Calculated properties

Crystal & Symmetry & Case & measured & Method & Remark & Result \\
\hline
Ba4In2O7 & P21/c & - & - & r2SCAN meta-GGA & - & bulk modulus K 76 GPa \\
hexagonal C2SiTi3 & P63/mmc, hexagonal & - & bulk modulus 206 GPa (diamond-anvil cell XRD) & r2SCAN meta-GGA & - & bulk modulus K 193 GPa \\
clinopyroxene CaGe2MgO6 & - & - & - & derived from AMSET without the carriers' screening of phonons (r2SCAN's bands fitted to HSE06's, with spin-orbit coupling), and from the phonons' Boltzmann equation (r2SCAN) & - & peak p-type ZT at 900 K with the lattice thermal conductivity scaled from 300 K 0.0463 \\
monoclinic AlO5Ti2 & C2/m, monoclinic & - & - & HSE06 hybrid DFT & - & calculated band gap 1.6 eV \\
Mn7F16 & C2/m & - & - & r2SCAN+U & - & volume per atom 13 Å^3/atom \\
monoclinic AsNiTa2 (11-2) & P21/m, monoclinic & without spin polarization & - & r2SCAN meta-GGA & - & surface formation energy 1.8 J/m² \\
Ba3Nb2O7 & I4/mmm & (001) surface & - & r2SCAN meta-GGA & - & surface formation energy 0.5 J/m² \\
monoclinic NOTa & C2/m, monoclinic & - & volume 13.51 Å³/atom (diffraction) & r2SCAN meta-GGA & - & volume per atom 13 Å^3/atom \\
Sc6OsTe2 & P-62m & - & - & r2SCAN meta-GGA & - & formation energy from the elements -0.8 eV/atom \\
orthorhombic AlHf2Si & Amm2, orthorhombic & - & - & r2SCAN meta-GGA & - & modulus of rigidity 80 GPa; Young's modulus of elasticity 202 GPa \\
wurtzite CdS & - & - & thermal conductivity 20 W/(m K) (300 K, approximate) & Boltzmann equation in r2SCAN & - & off-diagonal share of the lattice thermal conductivity at 300 K from r2SCAN Boltzmann transport 0.30 %; lattice thermal conductivity anisotropy ratio κ_max/κ_min at 300 K (BTE, r2SCAN) 1.11; 300 K lattice thermal conductivity (LTC) in the lowest-κ direction from r2SCAN Boltzmann transport calculations 12.73 W/m-K; mean relative phonon linewidth at 300 K (BTE, r2SCAN) 0.78 %; average lattice thermal conductivity at 300 K (r2SCAN) 13.2 W/m-K \\
monoclinic AsSc3Te3 & P21/m, monoclinic & - & - & r2SCAN meta-GGA & without scattering by electrons & κph,a (300 K, r2SCAN BTE) 2.95 W/m-K; component of the lattice thermal conductivity tensor along b at 300 K (DFT-r2SCAN, BTE) 5.63 W/m-K; lattice thermal conductivity along [001] at 300 K obtained by solving the BTE with r2SCAN force constants 3.06 W/m-K; isotope-pure κph at T = 300 K, averaged over directions (BTE, r2SCAN) 3.96 W/m-K; lattice thermal conductivity along the most conductive direction at 300 K (BTE, r2SCAN) 5.63 W/m-K \\
rhombohedral LaFeO3 & R-3c & - & - & r2SCAN, with a whole hole & - & full-core-hole (FCH) O 1s photoabsorption cross section at the lowest-energy peak 1.008 Mb; O K-edge first-peak energy with a full core hole 534.1 eV; first inflection point of the O K-edge with a full core hole 529.6 eV; O K-edge XANES main peak position with a full core hole 534.1 eV \\
CClF3 & Cmc21 & (201) surface & - & r2SCAN+rVV10 & - & surface formation energy 0.1 J/m² \\
monoclinic Bi4O12Ti3 & - & - & Bi4O12Ti3 (orthorhombic layered perovskite (Aurivillius), Aea2): band gap 3.33 eV (powder, UV-vis diffuse reflectance spectroscopy); Bi4O12Ti3 (phase not stated): density 7.85 g/cm³ (298 K, orthorhombic crystals) & r2SCANh & - & calculated minimum direct band gap 3.77 eV; calculated Eg^SOC 3.40 eV; D_calc 8.00 g/cc; formation energy ΔEcp relative to the most competing phases -14 meV/atom \\
rhombohedral Pt2Te3 & R-3m, rhombohedral & - & - & r2SCAN+rVV10 & - & volume per atom 29 Å^3/atom \\
hexagonal SSc & P63/mmc, hexagonal & - & SSc (Fm-3m): formation enthalpy -413 kJ/mol (powder, 298 K, mass-loss Knudsen effusion) & r2SCAN meta-GGA & - & formation energy from the elements -2.1 eV/atom \\
rhombohedral GeLu2Te & R-3m, rhombohedral & - & - & Boltzmann equation in the hybrid HSE06 & without scattering by electrons; metallic, and in good metals electrons carry most of the heat; the lattice part leaves out scattering by electrons, so may be too high & highest-to-lowest directional ratio of lattice thermal conductivity κl at 300 K obtained by solving the BTE with HSE06 1.19; phonon thermal conductivity κph in the direction where it is lowest, from the Boltzmann equation with HSE06 at 300 K 8.93 W/m-K; average lattice thermal conductivity at 300 K (HSE06) 10.08 W/m-K \\
chalcopyrite CdGeP2 & - & carriers: electrons & - & a thermal average over PBEsol's bands (fitted to HSE06's) & - & electron conductivity effective mass (HSE06) 0.122 m_e \\
AgAl3As2Te2 & Cm & (010) surface & - & r2SCAN meta-GGA & - & surface formation energy 0.5 J/m² \\
hexagonal HfP4Ru6 & P-6m2, hexagonal & - & - & G0W0 from r2SCAN & - & G0W0 quasiparticle lifetime of electrons 2 eV above the Fermi level 9.0 fs; λ_IMFP of electrons at an energy of 2 eV (G0W0) 1.6 nm; λ_IMFP of electrons at an energy of 5 eV (G0W0) 0.7 nm; τh at 2 eV (G₀W₀) 5.5 fs; hole λ_inel (2 eV, G₀W₀) 0.9 nm \\
LaZn3As3 & Pnma & - & - & r2SCAN meta-GGA & - & lattice thermal conductivity along the most conductive direction at 300 K (BTE, r2SCAN) 2.77 W/m-K \\
corundum-type In2S3 & - & - & - & AMSET without the carriers' screening of phonons (r2SCAN's bands fitted to HSE06's, with spin-orbit coupling) & - & fraction of electron scattering due to polar phonons in the pure crystal at 900 K 97 %; thermoelectric power factor (PF) anisotropy ratio, best/worst axis, with electron doping optimised for the best axis (AMSET, T = 900 K) 1.0; peak n-type thermoelectric power factor S²σ at 900 K along the most favorable axis, from AMSET 4.2 μW/(cm K²); σ (AMSET, ne = 10¹⁹ cm⁻³, T = 900 K) 126 S/cm; μe (n = 10¹⁹ cm⁻³, 900 K, AMSET) 79 cm2/V·s \\
tetragonal ordered ZnSe0.5S0.5 & P-4m2, tetragonal & - & - & r2SCAN meta-GGA & - & lattice thermal conductivity along the most conductive direction at 300 K (BTE, r2SCAN) 20.03 W/m-K \\